[r2SCAN+D3(BJ)] orthorhombic ordered Ge0.5Si0.5O2 [Cmmm, #65], (010) slab, 12.2 Å thin film: E_vac − E_VBM = 8.1 eV
[HSE06] Bi4S3Te3 [C2/m], sheet, 1 layer: E_vac − E_VBM = 5.8 eV
[PBEsol] orthorhombic SrCuO2, (001) slab, 7.8 Å thin film: E_vac − E_VBM = 4.0 eV
[HSE06] MgTe, (11-20)-oriented slab, about 9 Å thick, with sulfur in place of the outermost tellurium: E_vac − E_VBM = 6.6 eV
[HSE06@PBE] beta-NaS, (11-20) slab, 9.0 Å thin film: E_vac − E_VBM = 4.7 eV
[PBE] monoclinic ordered GaAs0.5P0.5 [Cm, #8], (010) slab, 17.6 Å thin film: E_vac − E_VBM = 5.0 eV
[PBEsol] trigonal InGaBAs3 [P3m1, #156], (11-20) slab, 7.8 Å thin film: E_vac − E_VBM = 5.0 eV
[LAK] monoclinic ordered Sb2Se0.5Te2.5 [C2/m, #12], freestanding sheet, 2-layer slab: E_vac − E_VBM = 4.7 eV
[LDA] Ga2AlPAs2 [P3m1], (11-20) surface, 4.0 Å film: E_vac − E_VBM = 5.6 eV
[rVV10] rhombohedral PbAs2Se2Te2 [R-3m, #166], freestanding sheet, 1 monolayer: E_vac − E_VBM = 5.2 eV
[PBEsol] monoclinic InGa3AsPSb2 [Cm, #8], (010) slab, 8.4 Å thin film: E_vac − E_VBM = 4.8 eV
[PBEsol] monoclinic SrCaCd4Sb4 [C2/m, #12], (010) slab, 9.4 Å thin film: E_vac − E_VBM = 4.1 eV
[r2SCAN] zinc-blende AlAs [F-43m], (110) surface, 10.1 Å film: E_vac − E_VBM = 5.6 eV; vs expt.: AlAs (F-43m): ionisation energy 6 eV
[PBE+D3(BJ)] trigonal ordered InSe0.5S0.5 [P3m1, #156], freestanding sheet, 1 monolayer (remark: doubtful): E_vac − E_VBM = 6.3 eV
[HSE06@PBE] orthorhombic ordered Ge0.5Sn0.5O2 [Cmmm, #65], (100) slab, 9.8 Å thin film: E_vac − E_VBM = 9.1 eV
[WC] rhombohedral BAlNP [R3m, #160], (11-20) slab, 7.9 Å thin film: E_vac − E_VBM = 5.2 eV
[PW91+SOC] zincblende Si0.5Ge0.5, (110) slab, d_slab = 11.8 Å, hydrogen termination: E_vac − E_VBM = 4.5 eV
[PBEsol] AlGa3TeSeS2, freestanding sheet (remark: doubtful): E_vac − E_VBM = 5.2 eV
[r2SCAN] trigonal SrGaAl2As [P3m1, #156], (11-20) slab, 4.2 Å thin film: E_vac − E_VBM = 4.0 eV
[HSE06@PBE] trigonal CdZnSeTe [P3m1, #156], (11-20) slab, 4.4 Å thin film: E_vac − E_VBM = 6.4 eV
[PBE] MgCdZn2S4 [P3m1], (11-20) surface, 7.8 Å film: E_vac − E_VBM = 6.3 eV
[PBEsol] BN, Si substituting for N in a sheet, 1 in 16 (remark: doubtful): E_vac − E_VBM = 5.3 eV
[PBE+D3(BJ)] hexagonal WS2 [P6_3/mmc, #194], freestanding sheet, 1 monolayer: E_vac − E_VBM = 5.7 eV; vs expt.: WS2 (R3m): ionisation energy 5.74 eV (film, 1 layer)
[PBE] tetragonal YSc2In2N5 [I4mm, #107], (110) slab, 7.0 Å thin film: E_vac − E_VBM = 3.8 eV
[PBE] monoclinic In5GaAs6 [Cm, #8], (010) slab, 19.4 Å thin film: E_vac − E_VBM = 4.8 eV
[PBEsol] trigonal ordered Cs0.5Rb0.5Cl [P-3m1, #164], (10-10) slab, 12.0 Å thin film: E_vac − E_VBM = 6.3 eV
[LDA] trigonal In2AlSb2As [P3m1, #156], (11-20) slab, 8.9 Å thin film: E_vac − E_VBM = 5.0 eV
[PBE] orthorhombic TiWO5 [Pmn2_1, #31], (100) slab, 7.6 Å thin film: E_vac − E_VBM = 6.9 eV
[PBEsol] SnSb2S2Te2, neutral sulfur on the tellurium site (STe) (next to 3 Sb) in a sheet, 28-atom simulation cell, biaxially strained in-plane by -0.5% (remark: doubtful): E_vac − E_VBM = 4.7 eV
[HSE06@PBE] rhombohedral InSe [R3m, #160], freestanding sheet, 3-layer slab: E_vac − E_VBM = 5.8 eV
[TPSS] rhombohedral PbSnSSe [R3m, #160], (11-20) slab, 8.4 Å thin film: E_vac − E_VBM = 4.4 eV
[PBE+D3(BJ)] In3Al2As2Sb3 [Imm2], (100) surface, 8.9 Å film: E_vac − E_VBM = 4.7 eV